As measured, Pb2ScNbO6 (alloy, Pm-3m) has a band gap of 3.2 eV (optical absorption edge). We ran HSEsol on tetragonal Pb2ScNbO6 [P4/mmm] and found that its computed direct band gap is 2.328 eV.
When orthorhombic B5P3As2 [Imm2] is calculated with PBE0@PBE, the computed direct band gap is 2.669 eV.